Computed values

Q: What does r2SCAN+D3(BJ) give for Sc3VO4Br4 (Fmm2, orthorhombic) (external pressure of 3 GPa)?
A: The calculated E_gap is 1.12 eV.

Q: What does DFT (r2SCAN) give for Cu2CdHfSe2Te2 (Fmm2, orthorhombic) (remark: without LO-TO splitting)?
A: The highest Γ-point phonon frequency is 228 1/cm.

Task: estimate the SevenNet-l3i5 (machine-learned potential) result for Ba2SrPbPt2O6 (Cm, monoclinic) ((010)-plane biaxial strain: -1.6%) (remark: without LO-TO splitting).
Answer: highest Γ-point phonon frequency 509 1/cm

Task: estimate the PBEsol+D3(BJ) result for In3Al4P7 (R3m, rhombohedral) (uniaxially strained by +3.6% along [1-100]).
Answer: total energy per atom referenced to zero strain 9.370 meV/atom and uniaxial stress (tension positive) 3.810 GPa

Task: estimate the DD-r2SCANH result for BiSeBr (R3m).
Answer: calculated Eg (direct) 2.069 eV
In the lab, BiSeBr (Pnma) shows a smallest direct gap of 1.54 eV (film, room-temperature photoluminescence peak).

Task: estimate the rVV10 result for 2H-NbS2 (P63/mmc) (+3% uniaxial strain along [11-20], other dimensions held).
Answer: lowest Γ-point phonon frequency excluding acoustic modes (imaginary reported as negative) 30.56 1/cm

Q: What does hybrid DFT (HSE06) give for Li5InO4 (P2/m, monoclinic)?
A: The cell parameter a is 5.212 Å, the cell length b is 3.232 Å, the cell length c is 5.407 Å, the mass per unit volume is 3.895 g/cm3, the average nearest-neighbor distance is 1.943 Å and the β (conventional cell) is 92.14 deg.

Task: estimate the PET-OMAD-S (machine-learned potential) result for Ti2Se (P63/mmc, hexagonal).
Answer: lowest Γ-point phonon frequency excluding acoustic modes (imaginary reported as negative) 90.94 1/cm

Q: What does DFT (PBEsol) give for Pb3PtS7Te (R3m, rhombohedral)?
A: The lowest Γ-point phonon frequency excluding acoustic modes (imaginary reported as negative) is 11.66 1/cm.

Q: What does SCAN give for L10 FePt (P4/mmm, tetragonal) (external pressure of 12 GPa)?
A: The net magnetic moment μ is 1.72 Bohr magnetons per atom.
As measured, FePt (P4/mmm) at ambient pressure has a net moment of 1.7 μB/atom.

Q: What does WC give for Mg2CdSe2Te (Cmc21, orthorhombic) (uniaxially strained by -3% along [100])?
A: The volume is 29.0 Å3/atom.

Q: What does hybrid DFT (HSE06) give for Mg2Rh (C2/c, monoclinic)?
A: The bulk modulus B0 is 89 GPa.

Task: estimate the B3PW91 result for BeHg2ZnTe4 (R3m, rhombohedral) ((10-10)-plane biaxial strain: +2.4%).
Answer: calculated E_gap 0.84 eV

Task: estimate the r2SCAN+rVV10 result for Hf3Rh6Zn2Ga (Immm, orthorhombic) (external pressure of 15 GPa).
Answer: volume 14.1 Å3/atom

Task: estimate the DFT (LDA) result for YWN3 (R3c, rhombohedral) (external pressure of 10 GPa).
Answer: calculated Eg (direct) 1.571 eV

Task: estimate the AFQMC result for H5NBr2 (Imm2).
Answer: cohesive energy Ec 2.928 eV per atom

Task: estimate the PET-OMAD-S (machine-learned potential) result for Cs2Ba2AsSb (P4mm, tetragonal) (external pressure of 0.5 GPa).
Answer: volume 45.6 Å3/atom

Q: What does DFT (r2SCAN) give for LaCu2BiO2S2 (P4mm, tetragonal)?
A: The electron effective mass m* is 0.29 m_0.

Task: estimate the DFT (r2SCAN) result for V5MoNi2 (P-4m2, tetragonal).
Answer: mean density of states in a window of roughly ±0.4 eV centred on EF 1.262 states/eV per atom, Hill-averaged shear modulus GH 102.8 GPa, modulus of elasticity (Hill average) 267.1 GPa, highest Γ-point phonon frequency of the simulation cell 318.1 1/cm, energy relative to the composition-weighted average of V3Ni and Mo3Ni in their Pm-3n forms -0.007 meV/atom and Poisson's ratio (Hill) 0.300

Task: estimate the hybrid DFT (HSE06) result for MgHfRhGa (F-43m, cubic).
Answer: stiffness matrix element C44 67.80 GPa, Poisson's ratio (Hill) 0.350, longitudinal wave velocity of the polycrystalline aggregate 4.450 km s⁻¹, transverse acoustic velocity vT in polycrystalline form 2.135 km s⁻¹ and θD from elastic constants 279.3 K

Q: What does PET-MAD-S 1.6 (machine-learned potential) give for Rb2MgCdF6 (Fm-3m, cubic)?
A: The volume is 15.1 Å3/atom.

Q: What does DFT (PBEsol) give for Ta4ZrNbW2Co4 (Amm2, orthorhombic) ((001)-plane biaxial strain: +1.5%)?
A: The mean density of states in a window of roughly ±0.4 eV centred on EF is 0.938 states/eV per atom, the total energy per atom referenced to zero strain is 6.324 meV/atom and the mean in-plane stress (negative in compression) is 4.306 GPa.

Q: What does rVV10 give for LiHgBr3 (C2/m, monoclinic) ((001)-plane biaxial strain: -0.5%)?
A: The calculated Eg (direct) is 1.486 eV.

Task: estimate the rVV10 result for In4S3SeTe2 (R3m).
Answer: mean density of states in a window of roughly ±0.2 eV centred on EF 0.204 states/eV per atom